Simulation summary

Formula  Symmetry  System  Functional  Remark  Result  measured
S6Sn2V  P-3m1, trigonal  -  PBE+D3(BJ)  -  cell parameter a 3.547 Å; c-axis lattice parameter 16.99 Å; D_calc 4.312 g/cc; average nearest-neighbour interatomic distance 2.508 Å; minimum first-shell distance around S 2.425 Å; largest S–ligand distance in the first coordination shell 2.551 Å  -
Co  Fm-3m  -  GGA-PBE  -  atomic volume 11 Å3/atom  volume = 11.13 Å³/atom (diffraction)
MoO8Pb2W  I-4, tetragonal  +1.5% biaxial strain in the (100) plane  PET-OMat-S (machine-learned potential)  -  total energy per atom referenced to zero strain 1.609 meV per atom; average in-plane stress (σ_xx + σ_yy)/2 (tensile > 0) 1.058 GPa  -
Pb8SiSn  Cm, monoclinic  -  PET-OMat-S (machine-learned potential)  -  formation energy 0.3 eV/atom  -
O5WZr  I4mm, tetragonal  -  WC  -  atomic volume 19 Å3/atom  -
GeHfIn2O7  Cm, monoclinic  -  GGA-PBEsol  doubtful: it includes the strain energy of another functional's geometry  formation energy -2.1 eV/atom  -
K2TaBiO6  P4/mmm  -  LDA  -  atomic volume 13 Å3/atom  -
Ni2PCl  P-4m2  +3% biaxial strain in the (001) plane  MACE-MPA-0 (machine-learned potential)  -  total energy per atom referenced to zero strain 6.782 meV per atom; average in-plane stress (σ_xx + σ_yy)/2 (tensile > 0) 2.198 GPa  -
SnZnSe2  R-3m  -  MACE-MPA-0 (machine-learned potential)  -  lowest optical phonon frequency at Γ (imaginary shown as negative) 13.06 cm⁻¹  -
Cu2O6SiZr  R3, rhombohedral  -  GGA-PBEsol  -  largest local magnetic moment (spin contribution) 0.612 Bohr magnetons  -
AgH2OCl  Cmcm  -  HSE06  -  calculated band gap E_g 3.3 eV  -
AsGa5N2Sb2  C2, monoclinic  -  WC  doubtful  average DOS within approximately ±0.2 eV of the Fermi level 0.009 states/eV per atom  -
Co3NiSi4  R3, rhombohedral  -  AM05  -  average DOS within approximately ±0.2 eV of the Fermi level 0.392 states/eV per atom  -
wurtzite GeSi  P6_3mc, hexagonal  -0.75% uniaxial strain along [1-100]  GFN1-xTB (tight binding)  without LO-TO splitting  highest-frequency Γ mode without LO–TO splitting 337 cm⁻¹  Si0.5Ge0.5 (diamond-type random alloy, Fd-3m): highest zone-centre phonon = 490 cm⁻¹ (film, 300 K, Raman scattering)
Ba2O6TaZr  P4/mmm, tetragonal  -  MACE-MPA-0 (machine-learned potential)  -  atomic volume 15 Å3/atom  -
FeInO3  R32, rhombohedral  +3% uniaxial strain along [0001]  SevenNet-0 (machine-learned potential)  -  total energy per atom referenced to zero strain 4.934 meV per atom; uniaxial normal stress (compression negative) 4.534 GPa  -
Ca3CdO4  Cmmm  -1% uniaxial strain along [100]  r²SCAN  -  total energy per atom referenced to zero strain 0.848 meV per atom; uniaxial normal stress (compression negative) -1.819 GPa  -
AgCl2Na  P4/mmm, tetragonal  -  PET-OMat-S (machine-learned potential)  -  bulk modulus B 32 GPa  -
Se6Te2Ti3Zr  Pm, monoclinic  -  PBE+D3(BJ)  -  calculated band gap E_g 0.0 eV  -
FeNi4Pt  P3m1, trigonal  -  GGA-PBEsol  -  net magnetic moment μ 0.9 Bohr magnetons per atom  -
CrNb2CN2  Immm  +1.2% biaxial strain in the (001) plane  PET-OMat-S (machine-learned potential)  -  total energy per atom referenced to zero strain 4.216 meV per atom; average in-plane stress (σ_xx + σ_yy)/2 (tensile > 0) 5.338 GPa  -
Cu3InO2  Pmma, orthorhombic  at 16 GPa  PBE+D3(BJ)  -  calculated band gap E_g 0.0 eV  -
3R-WS2  R3m  -3% biaxial strain in the (0001) plane  PBE+D3(BJ)  -  total energy per atom referenced to zero strain 31.82 meV per atom; average in-plane stress (σ_xx + σ_yy)/2 (tensile > 0) -10.14 GPa  -
BaCPd2Se  P4mm, tetragonal  +1% biaxial strain in the (100) plane  GGA-PBEsol  -  average DOS within approximately ±0.2 eV of the Fermi level 0.364 states/eV per atom; total energy per atom referenced to zero strain 0.992 meV per atom; average in-plane stress (σ_xx + σ_yy)/2 (tensile > 0) 1.036 GPa  -